According to PET-MAD-S 1.6 (machine-learned potential), Hg$_{6}$S$_{3}$Se$_{2}$Te (P3m1, No. 156) has a bulk elastic modulus of 48 GPa.

At the SevenNet-0 (machine-learned potential) level, Bi₃AlO₆ (R3) shows a bulk elastic modulus of 83 GPa.

According to GFN1-xTB (tight binding), SnSi$_{4}$C$_{5}$ (R3m, No. 160) has a bulk elastic modulus of 200 GPa.

According to DFT (PBEsol), CuAu-type copper indium disulfide (at a pressure of 2 GPa) has a bulk elastic modulus of 86 GPa. Experiment gives CuInS2 (I-42d) at ambient pressure a bulk modulus of 75 GPa.

At the DFT (r2SCAN) level, B2 GaRu (Pm$\bar{3}$m, No. 221) shows a bulk elastic modulus of 226 GPa.

At the DFT-LDA level, WS2 (Pa-3) shows a bulk elastic modulus of 178 GPa. Experimentally, WS2 (P63/mmc) has a bulk modulus of 61 GPa.

According to PET-OMat-S (machine-learned potential), CsCl-type CoHf has a bulk elastic modulus of 143 GPa.

According to MACE-MPA-0 (machine-learned potential), FeNi2Te4 (Fd-3m) has a bulk elastic modulus of 55 GPa.

According to PET-MAD-S 1.6+D3(BJ) (machine-learned potential), BiAsSe$_{2}$Te (R3m, No. 160) has a bulk elastic modulus of 36 GPa.

According to DFT (PBEsol), PdCd3 (Pm-3m) has a bulk elastic modulus of 107 GPa.

At the DFT (r2SCAN) level, AuIn2 (P-3m1) shows a bulk elastic modulus of 47 GPa.

At the PET-OMat-S (machine-learned potential) level, ZnCd$_{2}$MgSe$_{4}$ (P1, No. 1) shows a bulk elastic modulus of 46 GPa.

At the DFT (PBEsol) level, AlNbO$_{4}$ (aluminum orthoniobate) (P2$_{1}$, No. 4) shows a bulk elastic modulus of 225 GPa.

According to PBE+D3(BJ), Pt$_{3}$HfS$_{8}$ (C2/m, No. 12) (in the HfPt$_{3}$Se$_{8}$ lattice) has a bulk elastic modulus of 19 GPa.

According to CHGNet 0.3.0 (machine-learned potential), ZnGeN$_{2}$ (zinc germanium dinitride) (P3m1, No. 156) has a bulk elastic modulus of 115 GPa.

At the DFT (PBEsol) level, YbAl₂Sb₂ (P3̄m1) shows a bulk elastic modulus of 53 GPa.

At the DFT (PBEsol) level, MgSnN2 (R3m) shows a bulk elastic modulus of 122 GPa.

According to DFT (PBE), Y$_{4}$PSe$_{3}$ (Pm$\bar{3}$m, No. 221) (in the Y$_{4}$PS$_{3}$ lattice) has a bulk elastic modulus of 120 GPa.

At the TPSS level, fcc copper shows a bulk elastic modulus of 161 GPa. Measurements on it find a bulk modulus of 137 GPa.

At the DFT (r2SCAN) level, cubic caesium silver indium bromide shows a bulk elastic modulus of 26 GPa.

According to DFT (PBEsol), Al$_{4}$ThC$_{4}$ (I4/m, No. 87) has a bulk elastic modulus of 170 GPa.

According to PET-OMAD-S (machine-learned potential), Hf$_{2}$SiC (P4/mmm, No. 123) has a bulk elastic modulus of 173 GPa.

According to DFT (r2SCAN), δ-hafnium(III) nitride has a bulk elastic modulus of 292 GPa. In the lab, it shows a bulk modulus of 306 GPa (rock salt, from single-crystal elastic constants).

According to DFT (PBEsol), In$_{4}$AsPN$_{2}$ (P$\bar{4}$2m, No. 111) has a bulk elastic modulus of 87 GPa.

According to PET-OMat-S (machine-learned potential), MoHf$_{3}$Si$_{4}$ (Pm, No. 6) has a bulk elastic modulus of 160 GPa.

According to DFT-LDA, GeSiO$_{4}$ (Cmmm, No. 65) has a bulk elastic modulus of 289 GPa.

According to SevenNet-l3i5 (machine-learned potential), TaNb3Co8 (R3m) has a bulk elastic modulus of 226 GPa.

At the DFT (PBEsol) level, InGaAlN3 (P3m1) shows a bulk elastic modulus of 169 GPa.

At the SevenNet-0 (machine-learned potential) level, Nb$_{2}$AsP (Imm2, No. 44) shows a bulk elastic modulus of 157 GPa.

According to r2SCAN+rVV10, MoW$_{3}$Se$_{8}$ (P$\bar{6}$m2, No. 187) has a bulk elastic modulus of 51 GPa.

At the PET-OMat-S (machine-learned potential) level, Al$_{6}$CuNi$_{4}$Pt (Pm, No. 6) shows a bulk elastic modulus of 154 GPa.

According to MACE-MPA-0 (machine-learned potential), Ti3Mo3Co7 (R3m) has a bulk elastic modulus of 195 GPa.